Calculated properties

- Pt3In5Al [P3m1, trigonal]: MACE-MPA-0 (machine-learned potential) volume 22 Å³ per atom
- Cd3SnS2Te2 [P4/mmm]: r2SCAN energy of formation -0.4 eV per atom
- ordered Y3Sc0.5Ga0.5N4 [C2/m, monoclinic], [010] axis strained uniaxially by -1.5%: PBE calculated band gap 0.3 eV
- WReO6 [P4/mmm]: r2SCAN calculated band gap 0.0 eV
- Y2V17B3 [R-3m]: PBE volume 15 Å³ per atom
- HfNCl [R-3m]: HSE06 calculated band gap 3.2 eV [lab value: band gap 3.5 eV (β, indirect, approximate)]
- Ga5AlP4As2 [Cm, monoclinic], biaxially strained by -4.5% in the (100) plane: PBEsol volume 20 Å³ per atom
- Sc2GaN3 [P-3m1], +2.4% biaxial strain in the (0001) plane, other dimensions held: LAK calculated band gap 1.4 eV
- Hf3Ti4N7 [R-3m, rhombohedral], at a pressure of 16 GPa: PBE change in volume -5.215 %
- Ta5Al2C3 [R-3m, rhombohedral]: optB88-vdW density of states within about 0.2 eV of the Fermi level 0.196 states/eV per atom
- MnB [Cmcm]: PBE net moment 0.9 μB per atom [lab value: saturation moment per atom 0.77 μB (10 K, vibrating-sample magnetometry)]
- PtNiGeSi [P21, monoclinic]: PBE density of states within about 0.2 eV of the Fermi level 0.411 states/eV per atom
- ordered In0.5Ga0.5S, 2D form, -3% equibiaxial in-plane strain: HSE06@PBE calculated band gap 3.1 eV
- nickeline (nickel arsenide): r2SCAN (remark: doubtful: it includes the strain energy of another functional's geometry) energy of formation -0.3 eV per atom [lab value: formation enthalpy -72 kJ/mol, or -0.373 eV/atom (hexagonal, 298 K)]
- B2 TiCo [Pm-3m], -2.25% uniaxial strain along [111]: LDA (VWN) (remark: doubtful) density of states within about 0.2 eV of the Fermi level 1.384 states/eV per atom, mean Fermi velocity 3.193 10⁵ m/s
- lithium osmate (LiOsO3) [R-3c, rhombohedral], biaxially strained by +1.5% in the (0001) plane: PET-OMAD-S (machine-learned potential) energy relative to the unstrained cell 3.657 meV/atom, mean in-plane stress, positive in tension 3.988 GPa
- HfSi3C2Ge2 [P3m1, trigonal]: PBE (remark: doubtful: it includes the strain energy of another functional's geometry) energy of formation 0.1 eV per atom
- ordered W0.5Mo0.5N [P-3m1, trigonal], biaxially strained by +1% in the (0001) plane: PBE density of states within about 0.2 eV of the Fermi level 0.448 states/eV per atom, mean Fermi velocity 7.135 10⁵ m/s, energy relative to the unstrained cell 3.637 meV/atom, mean in-plane stress, positive in tension 6.272 GPa
- W2VN3 [C2/m, monoclinic]: PBEsol energy of formation -0.4 eV per atom
- monoclinic zirconium dioxide [P21/c, monoclinic], [001] axis strained uniaxially by +2%: SevenNet-0 (machine-learned potential) volume 12 Å³ per atom [lab value: unstrained ZrO2 (P21/c): volume 11.74 Å³/atom (diffraction)]
- BiNbC2 [P63mc, hexagonal], at a pressure of 0.5 GPa: HSE06+D3(BJ)-ATM calculated band gap 0.6 eV
- Hf2NbTi2C5 [R3m, rhombohedral], biaxially strained by +1.5% in the (0001) plane: MACE-MPA-0 (machine-learned potential) volume 12 Å³ per atom
- GeSiN2O [P21], +1.2% biaxial strain in the (001) plane: PBE energy relative to the unstrained cell 2.800 meV/atom, mean in-plane stress, positive in tension 2.876 GPa
- NbWV2Se8 [Imm2, orthorhombic]: PBE density of states within about 0.4 eV of the Fermi level 0.680 states/eV per atom
- MgAl2 [Fd-3m, cubic], biaxially strained by +1.5% in the (001) plane: MACE-MPA-0 (machine-learned potential) volume 19 Å³ per atom
- ordered In0.75Al0.25N [Pm, monoclinic], [100] axis strained uniaxially by +1%: GFN1-xTB (tight binding) volume 16 Å³ per atom
- K4ZnP2 [R-3m, rhombohedral], +1.5% shear deformation between [0001] and [1-100]: HSE06@PBE calculated smallest direct gap 1.686 eV
- Pb6SeTe5 [P2/m, monoclinic], +4.5% shear deformation between [100] and [001]: PBE mean electron mass 0.13 electron masses
- Na4AlVO6 [F222, orthorhombic]: SevenNet-l3i5 (machine-learned potential) lowest optical phonon at the zone centre (negative if imaginary) -111.8 cm⁻¹
- CuZr [Cm, monoclinic]: revPBE density of states within about 0.2 eV of the Fermi level 1.055 states/eV per atom
- ordered In0.8Ga0.2N [R-3m, rhombohedral]: AM05 volume 12 Å³ per atom
- alpha-molybdenum ditelluride: rev-vdW-DF2 mean electron mass 0.49 electron masses